First-principles data

compound, space group, functional, result, experimental value
AuF6Rb2, C2/m, hybrid DFT (HSE06), calculated direct band gap 2.60 eV; calculated band-gap energy (incl. SOC) 2.54 eV, -
AuCu2InS4, I-42m, DFT (r2SCAN), hyperbolic bandwidth 0.00 eV; absorptive part ε_2 of the interband dielectric function averaged from 800 to 2500 nm 13, -
Ba3ZnSb2O9, P-3m1, DFT (r2SCAN), volume per atom 13.7 A^3/atom, Ba3ZnSb2O9 (P63/mmc): volume 14.29 Å³/atom (diffraction)
Al11CaMn, C2/m, DFT (r2SCAN), rigidity modulus 43.8 GPa; elastic modulus 110 GPa; Poisson ratio 0.26; density ρ 2.95 g cm⁻³; bulk modulus B 75.6 GPa; elastic anisotropy index Aᵁ 0.21, -
Ti4Fe5Zn, P4/mmm, DFT (r2SCAN), absorptive part ε_2 of the interband dielectric function averaged from 800 to 2500 nm 37, -
Ca3Ge13Ir4, Pm-3n, DFT (r2SCAN), shortest Ir–Ge bond length 2.50 Å; shortest Ge–Ge bond length 2.56 Å; shortest Ca–Ge bond length 3.19 Å, -
Sc4Zr5, I4/mmm, DFT (r2SCAN), Sc 3d projected DOS at the Fermi level (states/eV per Sc atom) 0.82; Zr 4d projected DOS at the Fermi level (states/eV per Zr atom) 1.36, -
Li2MoO6Te, P21/c, DFT (r2SCAN), second-order elastic constant C44 39.6 GPa; second-order elastic constant C55 33.8 GPa; second-order elastic constant C66 33.9 GPa; second-order elastic constant C15 -6.8 GPa; second-order elastic constant C25 -0.7 GPa; second-order elastic constant C35 1.7 GPa, -